DFT results

formula	space group	system	functional	result	measured
BeGeN$_{2}$	Pna2$_{1}$	(010) facet, 14.8-Å-thick slab	HISS+SOC	theoretical lowest direct bandgap 4.679 eV	bulk BeGeN2 (Pmc21): band gap 4.9 eV (powder, diffuse reflectance)
Co$_{2}$Fe$_{8}$Si	C2/m	-	PBEsol	DOS near E$_{F}$ (about ±0.4 eV) 0.865 states/eV per atom; spin polarization around the Fermi energy -6.31 %; Voigt–Reuss–Hill shear modulus 101.9 GPa; Young's modulus (Voigt–Reuss–Hill average) 263.6 GPa; largest local spin magnetic moment μ$_{spin}$ 2.488 μ_B; Poisson's ratio ν$_{H}$ in the Hill approximation 0.294	-